Computed values

Calculations on Ga4SbN3 (space group P6_3mc) with GFN1-xTB (tight binding) yield a shear modulus (VRH average) of 33.04 GPa, a VRH-averaged elastic modulus E of 86.90 GPa, a C11 of 117.8 GPa, a C12 of 52.77 GPa, a C13 of 57.40 GPa and a C33 of 136.3 GPa.
With r2SCAN meta-GGA, we obtain for lanthanum cobalt gold carbide (La2CoAuC) (space group P4/mmm) a shear modulus (VRH average) of 40.63 GPa, a VRH-averaged elastic modulus E of 107.4 GPa, a C11 of 174.4 GPa, a C12 of 58.18 GPa, a C13 of 44.11 GPa and a C33 of 277.2 GPa.
With MACE-MPA-0 (machine-learned potential), we obtain for Zr3PtPdNiGa3 (space group P-62m) a shear modulus (VRH average) of 46.88 GPa, a VRH-averaged elastic modulus E of 126.1 GPa, a C11 of 207.6 GPa, a C12 of 96.59 GPa, a C13 of 121.0 GPa and a C33 of 143.1 GPa.
Calculations on tin hafnium oxide (Sn3HfO8) (space group C222) with GGA-PBEsol yield a shear modulus (VRH average) of 47.48 GPa, a VRH-averaged elastic modulus E of 129.8 GPa, a Poisson's ratio (Voigt–Reuss–Hill average) of 0.367, a longitudinal wave velocity of the polycrystalline aggregate of 5.833 km s⁻¹ and a S-wave velocity of the polycrystalline material of 2.677 km s⁻¹.
Calculations on ordered Mg0.25Hg0.75Te (space group P-43m) with r2SCAN meta-GGA yield a shear modulus (VRH average) of 13.74 GPa, a VRH-averaged elastic modulus E of 36.91 GPa, a C11 of 50.06 GPa, a C12 of 33.98 GPa and a C44 of 19.66 GPa.
With EAM (force field), we obtain for CuAl intermetallic (space group Pm-3m) (in the NiAl lattice) a shear modulus (VRH average) of 24.92 GPa, a VRH-averaged elastic modulus E of 67.08 GPa, a C11 of 77.82 GPa, a C12 of 70.01 GPa, a C44 of 65.51 GPa and a Poisson's ratio (Voigt–Reuss–Hill average) of 0.346. Measurements on unstrained CuAl (C2/m) find a Young's modulus of 155 GPa.
Calculations on B2 NiTi (space group Pm-3m) with MACE-MPA-0 (machine-learned potential) yield a shear modulus (VRH average) of 21.32 GPa, a VRH-averaged elastic modulus E of 60.85 GPa, a C11 of 146.7 GPa, a C12 of 134.7 GPa, a C44 of 46.24 GPa and a Poisson's ratio (Voigt–Reuss–Hill average) of 0.427. As measured, it has a Young's modulus of 83 GPa (austenite), a C11 of 180 GPa (B2), a C12 of 150 GPa (B2), a C44 of 40 GPa (B2) and a Poisson's ratio of 0.33 (austenite). As measured, NiTi (phase not stated) has a shear modulus of 27 GPa (parent (austenite) phase).
Calculations on TaSn2 intermetallic (space group Fddd) with PET-OMAD-S (machine-learned potential) yield a shear modulus (VRH average) of 53.02 GPa, a VRH-averaged elastic modulus E of 136.6 GPa, a Poisson's ratio (Voigt–Reuss–Hill average) of 0.288, a longitudinal wave velocity of the polycrystalline aggregate of 4.098 km s⁻¹, a S-wave velocity of the polycrystalline material of 2.235 km s⁻¹ and a θ_D from the mean sound velocity of 265.6 K.